[GGA-PBE] 4H-Ge: mean atomic volume = 23.9 Å³/atom; vs experiment: Ge (Fd-3m): volume = 22.63 Å³/atom (298 K, diffraction)
[HSEsol] TiSi2O6 (space group No. 5), (001) biaxial strain, ε = -1.5%: computed band gap Eg = 5.97 eV
[PBE+D3(BJ)] PbMgSSe (space group P3m1): ΔEf = -0.79 eV/atom
[PET-OMat-S (machine-learned potential)] TiGeSi (space group No. 22), uniaxial strain ∥ [001]: -1.5%: strain energy Es = 3.222 meV per atom, axial stress under uniaxial loading (tensile positive) = -4.678 GPa
[PBE+SOC] cubic perovskite RbGeI3: mean atomic volume = 43.0 Å³/atom; vs experiment: volume = 43.07 Å³/atom (diffraction)
[GGA-PBE] rutile (TiO2), (001) biaxial strain, ε = -1.5%: strain component in the direction normal to (001) = 1.010 %
[LDA] Cr2HF (space group P-4m2), at 6 GPa (remark: not the ground state): net magnetization = 0.00 Bohr magnetons per atom
[PET-OMAD-S (machine-learned potential)] Sc3Zn2CdGa3O12 (space group No. 8), uniaxial strain ∥ [010]: -2%: mean atomic volume = 11.5 Å³/atom
[LDA] MnZnS2 (space group No. 8): largest on-site spin moment = 3.801 Bohr magnetons
[PET-OMAD-S (machine-learned potential)] Rb2PtS2 (space group No. 71), (001) biaxial strain, ε = -1.5%: strain energy Es = 3.735 meV per atom, avg. in-plane stress (+ = tension) = -1.570 GPa
[SCAN] Ge3Sn3Si2 (space group Cm), at 3 GPa: density of states at the Fermi level = 0.017 states/eV per atom
[mBJ] ordered GeZr0.5Ti0.5O3 (space group No. 107): electron effective mass m* = 0.49 mₑ
[PET-OMat-S+D3(BJ) (machine-learned potential)] ScAgCl4 (space group No. 10): bulk modulus K = 15 GPa
[SevenNet-l3i5 (machine-learned potential)] Sr2TiGeO6 (space group No. 225): Voigt–Reuss–Hill shear modulus = 100.8 GPa, E_Hill = 252.1 GPa, isotropic Poisson ratio (VRH) = 0.250, polycrystalline longitudinal sound velocity = 7.415 km s⁻¹, transverse acoustic velocity vT in polycrystalline form = 4.279 km s⁻¹, Debye characteristic temperature from elastic data = 621.0 K
[GFN1-xTB (tight binding)] 3R-MoSe2 (space group No. 160) (remark: doubtful: it relaxed to a cell whose proportions differ from the given one's by over 8%): computed band gap Eg = 1.00 eV; vs experiment: MoSe2 (R3m): optical gap = 1.54 eV (nanostructure, 1 layer, photoluminescence)
[LDA] wurtzite BP: Voigt–Reuss–Hill shear modulus = 169.1 GPa, E_Hill = 384.9 GPa, relative energy E_rel (reference: P63/mmc structure) = -466.9 meV per atom, isotropic Poisson ratio (VRH) = 0.138, empirically predicted hardness HV = 25.54 GPa; vs experiment: BP (F-43m): shear modulus = 157 GPa (polycrystal, derived from nanoindentation modulus and X-ray bulk modulus), Young's modulus = 362 GPa (polycrystal, nanoindentation), Poisson's ratio = 0.19; BP (sphalerite, F-43m): microindentation hardness = 37 GPa (low-temperature form)
[LDA] ordered InTe0.5S0.5 (space group No. 69): lattice constant a = 6.845 Å, b lattice parameter = 11.14 Å, c-axis lattice parameter = 11.15 Å, crystal density = 6.081 g/cc, nearest-neighbor distance averaged over all atoms = 2.779 Å, minimum distance from Te to its nearest neighbors = 2.791 Å
[GGA-PBEsol] YHfZr3AlN2 (space group No. 156), at 15 gigapascals: computed band gap Eg = 0.00 eV
[r²SCAN] BaZrTi2O7 (space group No. 74): mean atomic volume = 12.4 Å³/atom
[GGA-PBEsol] SrCoNO2 (space group No. 123), uniaxial strain ∥ [110]: +0.8%: computed band gap Eg = 0.00 eV
[LDA] TaRuAgCo (space group Pmmm): net magnetization = 0.16 Bohr magnetons per atom
[GGA-PBEsol] ordered Sn0.75Ge0.25O2 (space group No. 12): electron effective mass m* = 0.18 mₑ
[LDA] TiAl2 (space group Cmmm), -1.5% biaxial strain in the (001) plane: mean atomic volume = 14.9 Å³/atom; vs experiment: unstrained TiAl2 (Cmmm): volume = 16.09 Å³/atom (diffraction)
[MEAM (force field)] CoPt (space group No. 221): mean atomic volume = 13.2 Å³/atom; vs experiment: CoPt (P4/mmm): volume = 13.34 Å³/atom (diffraction)